At the DFT (PBEsol) level, manganese disilicide (P6422, no. 181) (lattice parameters set to VSi2 values) (remark: without LO-TO splitting) shows a maximum zone-center phonon frequency (no LO-TO splitting) of 422 1/cm.

According to MACE-MPA-0 (machine-learned potential), RbAgH2I4 (I222, no. 23) (remark: without LO-TO splitting) has a maximum zone-center phonon frequency (no LO-TO splitting) of 932 1/cm.

According to r²SCAN+rVV10, SnIn2Te4 (R-3m, no. 166) (remark: without LO-TO splitting) has a maximum zone-center phonon frequency (no LO-TO splitting) of 156 1/cm.

According to r2SCAN meta-GGA, sodalite-type zinc oxide (remark: without LO-TO splitting) has a maximum zone-center phonon frequency (no LO-TO splitting) of 664 1/cm. In experiments on ZnO (P63mc), the highest zone-centre phonon is 551.7 cm⁻¹ (single crystal, 10 K, inelastic neutron scattering).

At the SevenNet-0 (machine-learned potential) level, Ta2WIr (Fm-3m, no. 225) (remark: without LO-TO splitting) shows a maximum zone-center phonon frequency (no LO-TO splitting) of 96 1/cm.

At the SevenNet-l3i5 (machine-learned potential) level, Cu2Au2SnPbO4 (C2) (remark: without LO-TO splitting) shows a maximum zone-center phonon frequency (no LO-TO splitting) of 506 1/cm.

At the DFT (PBEsol) level, Ga7Sb5As2 (R3m, no. 160) (P = 2 GPa) (remark: without LO-TO splitting) shows a maximum zone-center phonon frequency (no LO-TO splitting) of 260 1/cm.

According to r2SCAN meta-GGA, CsK4H5 (C2/m, no. 12) ((001) biaxial strain, ε∥ = -1.5%, ε⊥ = 0) (remark: without LO-TO splitting) has a maximum zone-center phonon frequency (no LO-TO splitting) of 782 1/cm.

According to DFT (PBEsol), V2IrC (R3m, no. 160) (remark: without LO-TO splitting) has a maximum zone-center phonon frequency (no LO-TO splitting) of 756 1/cm.

At the DFT (PBEsol) level, CsBeAs (P4/nmm, no. 129) (remark: without LO-TO splitting) shows a maximum zone-center phonon frequency (no LO-TO splitting) of 493 1/cm.

According to DFT-LDA, K3ClBr2 (P-3m1, no. 164) (remark: without LO-TO splitting) has a maximum zone-center phonon frequency (no LO-TO splitting) of 183 1/cm.

At the MACE-MPA-0+D3(BJ) (machine-learned potential) level, ZrSn2S5Se (P3m1) (remark: without LO-TO splitting) shows a maximum zone-center phonon frequency (no LO-TO splitting) of 346 1/cm.